TiO2 [P-3m1] | optB88-vdW | volume: 11.7 Å3/atom [observed: TiO2 (P42/mnm): volume = 10.41 Å³/atom (diffraction)]
strontium zirconium titanium oxide Sr₂ZrTiO₆ [I4/m] | r2SCAN meta-GGA | computed min. direct gap: 3.033 eV
La₃Y₃TaNbO₁₄ [P1] | DFT (PBEsol) | computed min. direct gap: 3.320 eV
ordered Hf₁.₅Ti₁.₅C₂ [P3m1] | MACE-MPA-0 (machine-learned potential) | frequency of the lowest Γ-point optical mode (negative values denote imaginary frequencies): -40.42 cm^-1
Nb4CrCN4 [R3m] | HSE06 hybrid DFT | computed energy band gap: 0.00 eV
ordered Sn₀.₂Si₀.₈C [I-4m2] | PET-MAD-S 1.6 (machine-learned potential) (remark: without LO-TO splitting) | highest-frequency Γ mode without LO–TO splitting: 871 cm^-1
scandium zinc aluminum carbide ScZnAlC₂ [P-4m2], 12 GPa | MACE-MPA-0 (machine-learned potential) | frequency of the lowest Γ-point optical mode (negative values denote imaginary frequencies): 136.4 cm^-1
InAl3PSbAs2 [Amm2] | PET-OMat-S (machine-learned potential) | volume: 25.7 Å3/atom